First-principles data

[SCAN+rVV10] MgC2 (space group P42/mnm), Ru substituting for Mg, 1 in 16: calculated maximum gap around the Fermi energy = 2.089 eV, calculated HOMO-LUMO gap = 2.089 eV
[r²SCAN+rVV10] Mn₂Sn₃O₈ (space group C2/m, No. 12), P substitutional on O (P_O) (next to 3 Sn), site fraction 1/16: calculated maximum gap around the Fermi energy = 0.212 eV, calculated HOMO-LUMO gap = 0.209 eV
[DFT-HSE06] hexagonal GST-147 (space group P3̄m1, No. 164), Mg substitutional on Sb (Mg_Sb) (site 1 of 2), site fraction 1/16: calculated maximum gap around the Fermi energy = 0.565 eV, calculated HOMO-LUMO gap = 0.000 eV [expt.: GeSb4Te7 (amorphous): optical gap 0.5 eV (film, optical transmission)]
[DFT-HSE06] Ba₂GeO₂Te₂ (space group P2₁/m, No. 11), neutral native Ge interstitial (Geᵢ), 28-atom simulation cell: calculated maximum gap around the Fermi energy = 0.665 eV, calculated HOMO-LUMO gap = 0.440 eV
[DFT-PBEsol] Al₄NP₂As (space group Pmm2, No. 25), In substitutional on Al (In_Al) (site 2 of 4), site fraction 1/16: calculated maximum gap around the Fermi energy = 0.671 eV, calculated HOMO-LUMO gap = 0.671 eV
[DFT-HSE06] Cu₂HgSiS₂Se₂ (space group Fmm2, No. 42), Ge substitutional on Si (Ge_Si), site fraction 1/4: calculated maximum gap around the Fermi energy = 1.229 eV, calculated HOMO-LUMO gap = 1.229 eV
[HISS] thallium aluminum molybdate (TlAlMo₂O₈) (space group P3̄m1, No. 164): calculated maximum gap around the Fermi energy = 5.704 eV, calculated HOMO-LUMO gap = 5.704 eV
[mBEEF] Cd₅ZnS₅Te (space group P3m1, No. 156), neutral missing S atom (v_S) (site 2 of 5), 36-atom simulation cell: calculated maximum gap around the Fermi energy = 0.578 eV, calculated HOMO-LUMO gap = 0.578 eV
[DFT-r2SCAN] Au₂ZnAt₄ (space group P4̄2m, No. 111): calculated maximum gap around the Fermi energy = 0.508 eV, calculated HOMO-LUMO gap = 0.508 eV
[DD-r²SCANH] iron disilicide (FeSi₂) (space group Cmce, No. 64), Br substitutional on Fe (Br_Fe) (site 2 of 2), site fraction 1/16: calculated maximum gap around the Fermi energy = 0.300 eV, calculated HOMO-LUMO gap = 0.300 eV, cell spin magnetic moment = 1 μB, largest single-site spin moment (m_max) = 0.737 μB [expt.: undoped FeSi2 (beta (orthorhombic), Cmce): band gap 0.81 eV (single crystal, 4 K, optical transmission)]
[DFT-HSE06] ScAgPtO₄ (space group Imma, No. 74), neutral missing O atom (v_O) (next to 1 Ag, 2 Pt and 1 Sc), 28-atom simulation cell: calculated maximum gap around the Fermi energy = 1.522 eV, calculated HOMO-LUMO gap = 1.522 eV
[HISS] NbVO5 (space group Pnma), P substituting for O (site 4 of 4), 1 in 20: calculated maximum gap around the Fermi energy = 1.736 eV, calculated HOMO-LUMO gap = 1.736 eV, cell spin magnetic moment = 1 μB, largest single-site spin moment (m_max) = 0.488 μB